First-principles data

DFT-PBE gives CsKI$_{2}$ [P-3m1] an electron band mass of 0.35 m₀.
DFT-PBEsol predicts that BaCaF$_{2}$Cl$_{2}$ [P4mm] (+1.6% uniaxial strain along [001], other dimensions held) has a calculated band gap E$_{g}$ of 4.9 eV.
PET-MAD-S 1.6 (machine-learned potential) predicts that ScVMo$_{2}$ [P2/m] (+1.5% biaxial strain in the (010) plane) (remark: without LO-TO splitting) has a highest Γ-point phonon frequency of 297 cm-1.
DFT-r2SCAN predicts that a 2D form of FeCl$_{3}$ has a total magnetic moment per atom of 0.0 μB/atom.
PBE+U gives AgCrF$_{4}$ [P2/c] a lattice constant a of 5.257 Å, a lattice constant b of 6.392 Å, a lattice parameter c of 5.321 Å and a lattice angle β of the conventional cell of 91.60 °.
PBE+D3(BJ) gives MoReTe$_{4}$ [Cm] (-1.5% uniaxial strain along [010], other dimensions held) a density of states within about 0.2 eV of the Fermi energy of 0.416 states/eV per atom, a strain energy of 2.432 meV/atom and a uniaxial normal stress (compression negative) of -2.167 GPa.
GW (G0W0@PBE) predicts that rhombohedral perovskite KNbO$_{3}$ (-1% uniaxial strain along [0001]) has a calculated band gap E$_{g}$ of 3.8 eV.
DFT-PBE predicts that AsNbO4 [Cmcm] has a calculated band gap E$_{g}$ of 1.4 eV.
DFT-r2SCAN gives Ba3WO6 [R-3] (-0.8% biaxial strain in the (0001) plane) a strain energy of 0.918 meV/atom and an average of the two in-plane principal stresses (tension taken as positive) of -0.827 GPa.
DFT-PBEsol gives Cd2SSe [R-3m] a volume per atom of 21 Å³/atom.
DFT-PBE gives L11 CoPt (-3% uniaxial strain along [0001]) a density of states within about 0.2 eV of the Fermi energy of 1.056 states/eV per atom, a mean Fermi speed of 3.866 10⁵ m/s, a spin polarisation in the vicinity of the Fermi level of -64.53 % and a maximum site-projected spin moment of 1.874 μ_B. In experiments on CoPt (P4/mmm), the ordered moment is 1.7 μB (for Co, on a powder).
CHGNet 0.3.0 (machine-learned potential) gives CaGa2P2 [P63/mmc] (+2.4% biaxial strain in the (0001) plane, other dimensions held) (remark: without LO-TO splitting) a highest Γ-point phonon frequency of 195 cm-1.
PET-OMat-S (machine-learned potential) predicts that Sr$_{3}$Mn$_{2}$O$_{8}$ [R-3m] has a volume per atom of 14 Å³/atom.
DFT-r2SCAN predicts that Co2FeCd [Fm-3m] (remark: doubtful: it includes the strain energy of another functional's geometry) has an enthalpy of formation of 0.2 eV/atom.
PBE+D3(BJ) predicts that a sheet of CuAlI4 has an electron affinity (EA) of 4.2 eV.
DFT-PBEsol predicts that MnFe$_{2}$Pd$_{3}$Ni$_{6}$ [Pmm2] has a density ρ of 9.748 g/cm^3, an average nearest-neighbour interatomic distance of 2.543 Å, a lattice constant a of 3.612 Å, a lattice constant b of 3.624 Å, a lattice parameter c of 10.91 Å and an average of the 12 shortest interatomic distances from the Pd site of 2.562 Å.
PET-OMat-S (machine-learned potential) gives PbGeSi$_{4}$N$_{8}$ [I-4] a bulk elastic modulus of 203 GPa.
PET-MAD-S 1.6+D3(BJ) (machine-learned potential) gives cinnabar CdTe (on the lattice of HgTe) (remark: doubtful) an arithmetic mean of the Voigt and Reuss shear moduli of 16.00 GPa, a modulus of elasticity (Hill average) of 42.37 GPa, an elastic tensor component C$_{11}$ of 57.93 GPa, an elastic tensor component C$_{12}$ of 24.38 GPa, an elastic tensor component C$_{13}$ of 33.95 GPa and an elastic tensor component C$_{33}$ of 63.33 GPa. In experiments on unstrained CdTe (F-43m), the shear modulus is 14.2 GPa. In experiments on unstrained CdTe (zincblende, F-43m), the Young's modulus is 37 GPa.
PET-MAD-S 1.6 (machine-learned potential) predicts that HfSiC$_{2}$ [Cm] has a volume per atom of 12 Å³/atom.
DFT-PBE gives Zr$_{2}$SnHfO$_{8}$ [I-42m] (remark: without LO-TO splitting) a highest Γ-point phonon frequency of 683 cm-1.
PBE+D3(BJ) predicts that B1 ZnO has a density ρ of 6.845 g/cm^3, an average nearest-neighbour interatomic distance of 2.145 Å, a lattice constant a of 4.290 Å and an average of the 2 shortest interatomic distances from the Zn site of 2.145 Å. Experiment gives it a density of 6.91 g/cm³ (rock salt) and a = 4.275 Å (rocksalt, high-pressure phase, zero-pressure cell, X-ray diffraction).
DFT-PBEsol predicts that BaFeO$_{3}$ [P6$_{3}$/mmc] has a volume per atom of 13 Å³/atom. Experiment gives BaFeO3 (R3m) a volume of 13.08 Å³/atom (293 K, diffraction).
r²SCAN+D3(BJ) predicts that Na2CdF2Cl2 [P4/mmm] has a m$_{h}$* (harmonic average over directions) of 1.145 m₀.
DFT-PBE gives B$_{5}$As$_{2}$Sb$_{3}$ [R3m] a density ρ of 5.675 g/cm^3, an average nearest-neighbour interatomic distance of 2.168 Å, a lattice constant a of 3.612 Å, a lattice parameter c of 44.21 Å and an average of the 4 shortest interatomic distances from the B site of 2.212 Å.
mBJ gives TiSi$_{4}$C$_{5}$ [R3m] an electron band mass of 0.84 m₀.
r²SCAN+D3(BJ) predicts that MgSn$_{5}$O$_{6}$ [P4mm] (-1.5% biaxial strain in the (001) plane) has an electron band mass of 0.37 m₀.
Stillinger-Weber (force field) gives Hg$_{5}$S$_{2}$Se$_{2}$Te [Imm2] (+1.5% shear strain between [010] and [100]) a strain energy of 0.287 meV/atom and a shear stress τ of 0.219 GPa.
DFT-r2SCAN predicts that Sr$_{3}$CdIrO$_{6}$ [R-3c] has a maximum site-projected spin moment of 0.428 μ_B.
DFT-PBEsol predicts that Ba$_{3}$ZrTi$_{2}$O$_{9}$ [Amm2] has an electron band mass of 0.74 m₀.
DFT-PBE gives zircon-type LuVO$_{4}$ [I4$_{1}$/amd] (+4.5% uniaxial strain along [001]) a wavenumber of the lowest-lying optical phonon at the Brillouin zone centre (negative if imaginary) of 77.73 cm-1.
DFT (LDA) gives Mo$_{2}$S$_{3}$Se [P3m1] a volume per atom of 18 Å³/atom.
r²SCAN+rVV10 gives SnGe2C [P3m1] a volume per atom of 19 Å³/atom.